First-principles data

[M08-HX] MgLiVO₄ (magnesium lithium vanadium oxide) in Cmcm: theoretical E_gap = 8.74 eV [experimental value: band gap = 3.43 eV (powder, UV-Vis diffuse reflectance)]
[PET-OMAD-S (machine-learned potential)] BeHg₄Se₅ (beryllium mercury selenide) in I-4, +2% biaxial strain parallel to (001), zero out-of-plane strain: ΔE vs. the undeformed cell = 6.991 meV/atom, average in-plane stress (σxx + σyy)/2 (tensile > 0) = 2.076 GPa
[HSE06+D3(BJ)] P (phosphorus) in P-3m1 (remark: doubtful: it relaxed to a cell whose proportions differ from the given one's by over 8%): theoretical E_gap = 0.00 eV [experimental value: P (black phosphorus (orthorhombic), Cmce): band gap = 0.33 eV (4.4 K, scanning tunneling spectroscopy)]
[PET-OMAD-S (machine-learned potential)] In₂GaAlP₃Sb in Cm, (001)-plane biaxial strain: +1%: volume per atom = 24.9 A^3/atom
[r²SCAN] Ag₂CdSnSeS₃ in Pm: avg. distance from S to its 4 NNs = 2.557 Å, avg. distance from Se to its 4 NNs = 2.581 Å
[rSCAN] LiCuInAlSe₄ in I-4: volume per atom = 23.7 A^3/atom
[LDA] Hf₂S₃Te in P3m1: volume per atom = 22.8 A^3/atom
[PBEsol] Pb₃Hg₃Se₅Te in P3m1: volume per atom = 34.4 A^3/atom
[rVV10] SnO (tin monoxide) in P6₃mc: volume per atom = 18.0 A^3/atom [experimental value: SnO (P4/nmm): volume = 18.13 Å³/atom (296 K, diffraction)]
[LDA] Nb-Al compound NbAl in P2₁/m: volume per atom = 16.1 A^3/atom
[rVV10] GeBiSe₃ in R-3: frequency of the lowest Γ-point optical mode (negative values denote imaginary frequencies) = 28.63 1/cm
[DD-RSH-CAM] hexagonal zinc telluride in P6₃mc, (11-20)-plane biaxial strain: +2%: theoretical E_gap = 2.20 eV [experimental value: ZnTe (P63mc): band gap = 2.3 eV (nanostructure, micro-photoluminescence of single nanowires at room temperature)]